First-principles data

Crystal, Symmetry, System, Theory, Remark, Result, observed
cubic cadmium(II) telluride, -, -1% axial strain in the [111] direction, r2SCAN+D3(BJ), -, mean atomic volume 34.2 Å³ per atom, unstrained CdTe (F-43m): volume = 34.01 Å³/atom (diffraction)
LaPb2TaO6, "R-3, No. 148", -, WC, doubtful: it includes the strain energy of another functional's geometry, E_f -2.43 eV atom⁻¹, -
Pd3Ni5, "Pm, No. 6", +1.2% equibiaxial strain in (001), AM05, -, total magnetic moment per atom 0.55 μB/atom, -
nordenskiöldine (CaB2SnO6), -, -, HSE06@PBE, -, calculated Eg 5.46 eV, -
TaNbP2, Fmm2, -, GGA-PBE, -, mean atomic volume 16.0 Å³ per atom, -
ordered Sn0.25Si0.75, "R3m, No. 160", -, GGA-PBE, -, mean atomic volume 24.1 Å³ per atom, -
NbSeF2, P4/mmm, -, SevenNet-l3i5 (machine-learned potential), -, Voigt–Reuss–Hill shear modulus 39.90 GPa; E_VRH 105.3 GPa; elastic stiffness c11 249.3 GPa; elastic stiffness c12 5.97 GPa; elastic stiffness c13 15.64 GPa; elastic stiffness c33 312.0 GPa, -
ordered Sn0.25Ge0.75Te0.25Se0.75, "Pm, No. 6", -, DFT-LDA, -, CBM effective mass 0.21 mₑ, -
carborundum, "R-3m, No. 166", -0.8% axial strain in the [11-20] direction, HSE06@PBE, -, calculated Eg 1.15 eV, "unstrained SiC (phase not stated): band gap = 2.3 eV (298 K, one of two polymorphs)"
WMoTe4, P21/m, "+1.6% biaxial strain in the (001) plane, other dimensions held", PBE+D3(BJ), -, D(E) averaged from about 0.4 eV below to about 0.4 eV above EF 0.344 states/eV per atom; elastic strain energy 7.327 meV/atom; mean in-plane normal stress in the tension-positive convention 2.888 GPa, -
Ti3C2Al MAX phase, -, -, PET-MAD-S 1.6 (machine-learned potential), -, mean atomic volume 12.8 Å³ per atom, -
CaNdCoO4, Cmcm, -, PBE+U, -, mean atomic volume 12.0 Å³ per atom, -
DyYN2, "P4/mmm, No. 123", -, MACE-MPA-0 (machine-learned potential), -, mean atomic volume 14.8 Å³ per atom, -
W3Pd2Si4, "C2/m, No. 12", -, r2SCAN meta-GGA, -, calculated Eg 0.00 eV, -
Ga3AlN4, P3m1, -1% uniaxial strain along [0001], GGA-PBEsol, -, elastic strain energy 1.283 meV/atom; uniaxial stress (tension positive) -3.253 GPa, -
InB7N8, "P-6m2, No. 187", -, PBE+D3(BJ), -, "ρ 2.917 g/cm3; mean nearest-neighbour (NN) spacing 1.588 Å; lattice parameter a 2.750 Å; c-axis lattice parameter 26.29 Å; ⟨dNN⟩ (In site, 3-fold coordination) 1.588 Å", -
zinc tin nitride, "R-3m, No. 166", -, HSE06@PBE, -, calculated Eg 1.87 eV, -
MoReS3Se, "Pm, No. 6", +3% equibiaxial strain in (001), PBE+D3(BJ), -, lattice parameter a 5.651 Å; b 3.229 Å; c-axis lattice parameter 12.09 Å; ρ 6.884 g/cm3; mean nearest-neighbour (NN) spacing 2.412 Å; minimum first-shell distance around S 2.367 Å, -
ordered ReSeS0.5Te0.5, -, free-standing 2D crystal, rSCAN, -, D(E) averaged from about 0.2 eV below to about 0.2 eV above EF 0.250 states/eV per atom, -
titanium(II) hydride, "I4/mmm, No. 139", lattice parameters set to ZrH2 values, r2SCAN meta-GGA, -, D(E) averaged from about 0.2 eV below to about 0.2 eV above EF 0.373 states/eV per atom; average band velocity magnitude at EF 2.521 10⁵ m/s, -
ordered MoSe0.25Te1.75, "P3m1, No. 156", +1.5% equibiaxial strain in (0001), DFT-LDA, -, mean atomic volume 24.3 Å³ per atom, -
WAsBr, -, "free-standing 2D crystal, +0.5% equibiaxial in-plane strain", rev-vdW-DF2, -, "elastic strain energy 0.670 meV/atom; average in-plane stress σ2D (+ tensile, − compressive) 0.523 N/m", -
hexagonal diamond Si, P63/mmc, +1.5% biaxial strain in the (0001) plane, DFT-LDA, -, lowest Γ-point phonon frequency excluding acoustic modes (imaginary reported as negative) 92.94 cm⁻¹, -
HfVSe2Te2, -, "free-standing 2D crystal, uniaxial Δa/a0 = +1%, with a the shortest lattice vector", GGA-PBEsol, -, D(E) averaged from about 0.2 eV below to about 0.2 eV above EF 0.561 states/eV per atom; spin polarisation in the vicinity of the Fermi level 73.00 %; maximum local spin moment 1.465 μ_B, -